At the SevenNet-0 (machine-learned potential) level, Al1 F6 K2 (P-3m1) (under 20 GPa pressure) shows a volume of 11 Å³ per atom.
According to OFR2, MnPd2Ga (Fm-3m) has a volume of 14 Å³ per atom.
According to DFT-r2SCAN, Hg3 S1 Se2 (P3m1) (-2% [0001] uniaxial strain) has a volume of 28 Å³ per atom.
At the DFT-PBEsol level, Sr (Im-3m) shows a volume of 51 Å³ per atom. In the lab, Sr (Fm-3m) shows a volume of 56.32 Å³/atom (diffraction).
At the MACE-MPA-0 (machine-learned potential) level, Pb4 Se5 Sn2 Te1 (P3m1) shows a volume of 30 Å³ per atom.
According to r2SCAN+rVV10, Hg1 I2 Pb2 S2 (C2/m) has a volume of 32 Å³ per atom.
According to CHGNet 0.3.0 (machine-learned potential), Y3PdNiCuSi3 (P-6) has a volume of 18 Å³ per atom.
At the DFT-PBEsol level, Co5 Ti1 (F-43m) (+0.75% (001) biaxial strain) shows a volume of 11 Å³ per atom.
At the DFT-PBEsol level, NbWC2 (Pmm2) (+1% uniaxial strain along [100]) shows a volume of 11 Å³ per atom.
At the vdW-DF3-opt1 level, Ag1 Al3 Hg4 (P4/mmm) shows a volume of 20 Å³ per atom.
At the MACE-MPA-0 (machine-learned potential) level, Cd6 S3 Se4 Sn1 (Cm) shows a volume of 23 Å³ per atom.
According to MACE-MPA-0 (machine-learned potential), As1 O2 (C2/c) has a volume of 11 Å³ per atom. As measured, As1 O2 (Pnma) has a volume of 13.63 Å³/atom (diffraction).